First-principles data

crystal, space group, system, functional, remark, result, lab value
monoclinic Cr2InGaO6, Pm, -, BEEF-vdW, -, net magnetization 0.6 μB/atom, -
tetragonal Pd2AuIn, P4/mmm, -, DFT-r2SCAN, without LO-TO splitting, top zone-centre optical mode 178 cm⁻¹, -
trigonal dimolybdenum nitride, P-31m, keeping the Ta2N lattice, DFT-r2SCAN, -, density of states within about 0.2 eV of the Fermi energy 0.647 states/eV per atom, -
In5Al3P4Sb4, R3m, -, DFT-PBEsol, -, atomic volume 28 Å³/atom, -
trigonal ordered Sn0.125Ge0.75Si0.125, P3m1, -, PET-OMat-S (machine-learned potential), without LO-TO splitting, top zone-centre optical mode 348 cm⁻¹, -
ZnS, P3m1, -1% biaxial strain in the (10-10) plane, r2SCAN+D3(BJ)-ATM, -, atomic volume 19 Å³/atom, "unstrained ZnS (4-layer polytype, P63mc): volume 19.81 Å³/atom (diffraction)"
tetragonal NaLiCuPS4, I-4, -, DFT-HSE06, -, theoretical bandgap 3.3 eV, -
cubic KPbIrH6, F-43m, -, DFT (LDA), without LO-TO splitting, top zone-centre optical mode 1989 cm⁻¹, -
trigonal potassium hexachloroplumbate(IV), P-3m1, -, PET-OMat-S (machine-learned potential), -, C11 17.54 GPa; C12 9.44 GPa; C13 -0.19 GPa; C33 3.56 GPa; C44 -5.53 GPa, -
LaTe2, C2/m, +1.5% uniaxial strain along [100], RS-DDH, -, theoretical bandgap 0.9 eV, -
orthorhombic In2Ga3BAs6, Pmm2, -, DFT-PBEsol, -, bulk modulus B_0 69 GPa, -
cubic KNa2As, Fm-3m, keeping the KNa2Sb lattice, HSE12, -, theoretical direct band gap 0.814 eV, -